First-principles data

compound	space group	system	lab value	method	remark	result
rhombohedral NaInO2 (sodium indate)	R-3m, rhombohedral	-0.8% uniaxial strain along [1-100]	unstrained NaInO2 (R-3m): band gap 3.9 eV (powder)	r2SCAN0	-	calculated band gap Eg 4.72 eV
triclinic NaSnCl3 (sodium tin trichloride)	P1, triclinic	on the lattice of AgSnCl3	-	G0W0+BSE	-	Eb^exc of the direct-exciton ground state 1.100 eV; lowest bright exciton energy 4.168 eV; n_BSE(589 nm) 1.952
rhombohedral Ga3AlN3P	R3m, rhombohedral	-	-	hybrid DFT (HSE06)	-	calculated band gap Eg 0.93 eV
tetragonal CS2 (carbon disulfide)	P4_2/mnm, tetragonal	at 1.5 GPa	-	PET-MAD-S 1.6+D3(BJ) (machine-learned potential)	-	K0 15 GPa
hexagonal YRu	P6_3/mmc, hexagonal	-	-	r2SCAN+D3(BJ)-ATM	-	mean density of states in a window of roughly ±0.2 eV centred on EF 0.376 states/eV per atom; average vF 7.242 10⁵ m/s; ΔE relative to the CsCl-type structure 31.86 meV per atom
rhombohedral GeSi8C	R3m, rhombohedral	-	-	PET-OMat-S (machine-learned potential)	-	second-order elastic constant C44 55.74 GPa; Poisson's ratio (Voigt–Reuss–Hill average) 0.239; empirically predicted hardness HV 8.590 GPa; longitudinal acoustic velocity (polycrystalline average) 7.754 km s⁻¹; speed of sound (shear waves, polycrystal) 4.542 km s⁻¹; elastic Debye temperature θD 565.6 K
triclinic ordered Hf0.25Zr0.75O2	P1, triclinic	+0.75% biaxial strain in the (001) plane	-	r2SCAN+rVV10	-	harmonic average of the effective mass of holes over crystal directions 1.842 m₀
L12 Pt3Ag	-	+1% uniaxial strain along [110]	unstrained Pt3Ag (Pm-3m): volume 14.83 Å³/atom (diffraction)	PET-OMAD-S (machine-learned potential)	-	V/N 15.3 Å^3/atom
tetragonal RuIn3	P4_2/mnm, tetragonal	+1% uniaxial strain along [100], other dimensions held	-	hybrid DFT (HSE06)	-	calculated band gap Eg 0.57 eV
tetragonal VMoNi8	P4/m, tetragonal	-	-	HSEsol	-	calculated band gap Eg 0.00 eV
tetragonal Ag2CuNTe4	P-42_1m, tetragonal	-	-	DFT (PBEsol)	-	mean density of states in a window of roughly ±0.4 eV centred on EF 0.512 states/eV per atom; E − E(I-4 ordering) 4.906 meV per atom
NiAs-type beryllium telluride	-	at 5 GPa	-	HSE03	-	V/N 17.9 Å^3/atom
tetragonal V3In	P4/mmm, tetragonal	-	-	rev-vdW-DF2	-	frequency of the lowest Γ-point optical mode (negative values denote imaginary frequencies) 145.6 1/cm
orthorhombic Co2AgRu4	Imm2, orthorhombic	-	-	DFT (LDA)	-	total magnetic moment per atom 0.19 Bohr magnetons per atom
orthorhombic SrB2O4 (strontium metaborate)	Cccm, orthorhombic	on the lattice of CaB2O4	-	r2SCAN-L	-	electron band mass 0.97 m₀
CuGaO2	Pna21	-2.4% uniaxial strain along [001]	-	mBJ	-	threshold energy for strong absorption (10 per micrometer) 2.641 eV; spectral reflectance at 589 nm 13.23 %; refractive index n (λ = 589 nm) 2.079; 589 nm extinction coefficient 0.323; refractive index n (λ = 193 nm) 1.798; 193 nm extinction coefficient 0.488
AsS	C2/c	at 6 GPa	AsS (C2/c) at ambient pressure: volume 25.38 Å³/atom (diffraction)	r2SCAN+D3(BJ)	-	V/N 20.2 Å^3/atom
tetragonal TiTaNiCu2	P4/nmm, tetragonal	-1.2% biaxial strain in the (110) plane	-	r2SCAN+rVV10	-	mean density of states in a window of roughly ±0.2 eV centred on EF 0.471 states/eV per atom
wurtzite-stannite copper zinc silicon sulfide	-	-	smallest direct gap 3.48 eV (wurtz-stannite, single crystal, E parallel to c, extrapolated to 0 K, piezoreflectance)	hybrid DFT (HSE06)	-	calculated lowest direct bandgap 2.706 eV; median energy of optical excitations 7.393 eV
triclinic C4H6Cl10Sn4	P-1, triclinic	-	-	PET-MAD-S 1.6+D3(BJ) (machine-learned potential)	-	shear modulus (VRH average) 4.15 GPa; isotropic Young's modulus in the Voigt–Reuss–Hill (VRH) scheme 10.67 GPa; Poisson's ratio (Voigt–Reuss–Hill average) 0.286
Si2GeC3	Cm	-	-	GFN1-xTB (tight binding)	doubtful: it includes the strain energy of another functional's geometry	relative energy taking the Cm atomic ordering with 50% unlike-species pairs as zero 11.41 meV per atom
trigonal RbNaGeF6	P312, trigonal	-	-	hybrid DFT (HSE06)	-	formation energy -2.85 eV atom⁻¹
trigonal MoSiO2	P3m1, trigonal	at 4 GPa	-	r2SCAN+rVV10	-	V/N 11.1 Å^3/atom
Hf3Ta2WN6	P3m1	+3% uniaxial strain along [11-20], other dimensions held	-	DFT (r2SCAN)	-	spectral reflectance at 589 nm 40.45 %; refractive index n (λ = 589 nm) 2.924; 589 nm extinction coefficient 2.059; refractive index n (λ = 193 nm) 2.529; 193 nm extinction coefficient 1.588